Simulation summary

When In3Cu5O4 (No. 8) is calculated with r²SCAN (remark: doubtful), the electronic DOS in a window of about ±0.4 eV centered on the Fermi energy is 0.186 states/eV per atom. We ran LDA on OsRh3B8 (No. 38) (-0.8% biaxial strain in the (001) plane) and found that its electronic DOS in a window of about ±0.4 eV centered on the Fermi energy is 0.411 states/eV per atom, its strain energy Es is 2.134 meV atom⁻¹ and its average in-plane stress (tensile positive) is -4.919 GPa. When C14 Laves phase TiFe2 (P63/mmc) (+1% uniaxial strain along [11-20]) is calculated with GGA-PBEsol, the electronic DOS in a window of about ±0.4 eV centered on the Fermi energy is 1.307 states/eV per atom, the spin polarisation of the electronic states near the Fermi level is -10.54 %, the largest local magnetic moment (spin contribution) is 0.946 μ_B, the strain energy Es is 0.795 meV atom⁻¹ and the uniaxial stress σ (positive in tension) is 2.293 GPa. Experiment gives TiFe2 (P63/mmc) an ordered moment of 1.4 μB (for Fe, the largest, on the 6h site, at 4 K). When AuNiAl4 (No. 66) is calculated with GGA-PBEsol (remark: doubtful: the average over energy may be far from the value at the Fermi level itself, and can even change the other way), the electronic DOS in a window of about ±0.4 eV centered on the Fermi energy is 0.395 states/eV per atom. We ran LDA on CsMo2Se6 (No. 227) and found that its electronic DOS in a window of about ±0.4 eV centered on the Fermi energy is 0.854 states/eV per atom. When TiMo3Se4Te4 (Pm) (-1.2% biaxial strain in the (001) plane) is calculated with rev-vdW-DF2, the electronic DOS in a window of about ±0.4 eV centered on the Fermi energy is 0.503 states/eV per atom, the strain energy Es is 3.365 meV atom⁻¹ and the average in-plane stress (tensile positive) is -1.813 GPa. When CsFe2SiAs (No. 107) (spins alternating (110) planes) is calculated with GGA-PBEsol (remark: doubtful), the electronic DOS in a window of about ±0.4 eV centered on the Fermi energy is 1.053 states/eV per atom, the largest local magnetic moment (spin contribution) is 0.581 μ_B and the relative energy vs. the run started from ferromagnetic order is 78.82 meV per Fe atom. We ran LAK on TiNbCo4 (R-3m) and found that its electronic DOS in a window of about ±0.4 eV centered on the Fermi energy is 1.279 states/eV per atom. We ran GGA-PBEsol on MoAl5 (No. 182) and found that its electronic DOS in a window of about ±0.4 eV centered on the Fermi energy is 0.199 states/eV per atom. We ran GGA-PBE on W2GeSiO8 (No. 47) and found that its electronic DOS in a window of about ±0.4 eV centered on the Fermi energy is 0.326 states/eV per atom. We ran r²SCAN on TiPt3Al8 (No. 21) and found that its electronic DOS in a window of about ±0.4 eV centered on the Fermi energy is 0.436 states/eV per atom. When ZrVPt2Si2 (No. 31) (spins ferromagnetic) is calculated with LDA, the electronic DOS in a window of about ±0.4 eV centered on the Fermi energy is 0.578 states/eV per atom, the spin polarisation of the electronic states near the Fermi level is 21.96 % and the largest local magnetic moment (spin contribution) is 0.898 μ_B.